{"compound": "orthorhombic MoCS", "space_group": "Cmc2_1", "method": "DFT-PBEsol", "volume per atom [Å3/atom]": 11.5}
{"compound": "tetragonal rubidium silver bismuth chloride (100)", "space_group": "I4/m", "system": "11.0-Å-thick slab", "method": "DFT (r2SCAN)", "surface energy σ [J/m^2]": 0.22}
{"compound": "orthorhombic NbWMo4 (100)", "space_group": "Cmm2", "system": "7.9-Å-thick slab", "method": "DFT (r2SCAN)", "electronic DOS in a window of about ±0.2 eV centered on the Fermi energy [states/eV per atom]": 0.827}
{"compound": "CuInTe2", "space_group": "R3m", "method": "DFT (r2SCAN)", "volume per atom [Å3/atom]": 30.3, "experiment": "CuInTe2 (I-42d): volume = 29.33 Å³/atom (diffraction)"}
{"compound": "monoclinic Pt5P2 (001)", "space_group": "C2/c", "system": "7.3-Å-thick slab", "method": "hybrid DFT (HSE06)", "electronic DOS in a window of about ±0.2 eV centered on the Fermi energy [states/eV per atom]": 0.406}
{"compound": "tetragonal CoAg2Cu2", "space_group": "I4/mmm", "method": "DFT (r2SCAN)", "E_form [eV atom⁻¹]": 0.14}
{"compound": "hexagonal MgAuIn", "space_group": "P-62m", "system": "neutral H interstitial (H_{i}), 27-atom cell, μ_i = μ_i(pure element)", "method": "DFT (r2SCAN)", "E_form [eV]": 0.66}
{"compound": "CrRu3", "space_group": "Pmmn", "system": "(001) surface, 4.6 Å film", "method": "PBEsol+DMFT", "maximum PM-phase persistent d-shell moment [Bohr magnetons]": 0.608, "max. instantaneous d moment [Bohr magnetons]": 2.192, "quasiparticle mass enhancement": 1.360}
{"compound": "cubic Sc2Co6B", "space_group": "Fm-3m", "system": "neutral Co monovacancy (V_{Co}), supercell of 36 atoms", "method": "DFT (r2SCAN)", "remark": "doubtful", "spin polarization near E_F [%]": -74.63, "total spin moment m_s of the cell [Bohr magnetons]": 17.78}
{"compound": "tetragonal La2CoPdC", "space_group": "P4/mmm", "method": "DFT-PBEsol", "electronic DOS in a window of about ±0.4 eV centered on the Fermi energy [states/eV per atom]": 0.531, "Hill shear modulus [GPa]": 37.35, "Hill-averaged Young's modulus [GPa]": 100.2, "elastic constant C11 [GPa]": 181.8, "elastic constant C12 [GPa]": 63.39, "elastic constant C13 [GPa]": 40.24}
{"compound": "FePt4Ni3", "space_group": "I4/mmm", "method": "WC", "electronic DOS in a window of about ±0.4 eV centered on the Fermi energy [states/eV per atom]": 1.156, "spin polarization near E_F [%]": -38.11, "maximum atom-resolved spin moment [Bohr magnetons]": 3.199}
{"compound": "orthorhombic Zr2SSe3", "space_group": "Pmn2_1", "system": "two-dimensional crystal, 4 monolayers", "method": "HSEsol", "remark": "doubtful", "E_vac − E_VBM [eV]": 6.05}
{"compound": "monoclinic Sr2Ag2In", "space_group": "C2/c", "method": "DFT-PBEsol", "unit-cell edge length a [angstrom]": 10.55, "cell length b [angstrom]": 6.093, "c [angstrom]": 8.734, "density [g/cm³]": 6.159, "mean nearest-neighbor separation [angstrom]": 3.005, "cell angle beta (conventional cell) [degrees]": 103.7}
{"compound": "cubic Ni4AuIn", "space_group": "F-43m", "system": "neutral Ni-on-In antisite (Ni_{In}), supercell of 24 atoms", "method": "AM05", "remark": "not the ground state; doubtful", "electronic DOS in a window of about ±0.4 eV centered on the Fermi energy [states/eV per atom]": 1.266}
{"compound": "NbSi2C3", "space_group": "Imm2", "method": "PET-OMat-S (machine-learned potential)", "E_form [eV atom⁻¹]": 0.09}
{"compound": "tetragonal Pb4SnSeTe4 (110)", "space_group": "I4mm", "system": "12.7-Å-thick slab", "method": "hybrid DFT (HSE06)", "electron affinity (EA) [eV]": 3.44}
{"compound": "Sr2OTe", "space_group": "Cmcm", "system": "Sb substituting for Te, 1 in 8", "method": "TM", "remark": "doubtful: it includes the strain energy of another functional's geometry", "ΔE_sub [eV]": 2.21}
{"compound": "orthorhombic Cu3AuAg2In4Sn2", "space_group": "Fmm2", "method": "DFT (LDA)", "E_form [eV atom⁻¹]": -0.02}
{"compound": "trigonal Mn2ZnO6", "space_group": "P-31m", "system": "neutral Cu interstitial (Cu_{i}), supercell of 27 atoms", "method": "AM05", "remark": "doubtful", "electronic DOS in a window of about ±0.4 eV centered on the Fermi energy [states/eV per atom]": 0.393, "spin polarization near E_F [%]": 78.79, "total spin moment m_s of the cell [Bohr magnetons]": 13.03, "maximum atom-resolved spin moment [Bohr magnetons]": 2.428}
{"compound": "orthorhombic Sn3Si2", "space_group": "Imma", "method": "hybrid DFT (HSE06)", "calculated band gap E_g [eV]": 0.00}
{"compound": "orthorhombic PdAu4In2", "space_group": "Cmmm", "method": "DFT-PBEsol", "electronic DOS in a window of about ±0.4 eV centered on the Fermi energy [states/eV per atom]": 0.366}
{"compound": "monoclinic niobium pentoxide", "space_group": "C2/m", "system": "Co replacing Nb (Co_{Nb}), 12.5% Co doping", "method": "vdW-DF-cx", "total spin moment m_s of the cell [Bohr magnetons]": 4, "maximum atom-resolved spin moment [Bohr magnetons]": 2.238}
{"compound": "trigonal La2Fe3 (10-10)", "space_group": "P-3m1", "system": "3.5-Å-thick slab", "method": "DFT-PBEsol", "calculated band gap E_g [eV]": 0.00}
{"compound": "K2HgSnSe4", "space_group": "I-42m", "system": "(100) surface, 12.0 Å film", "method": "MS1", "electron affinity (EA) [eV]": 3.61}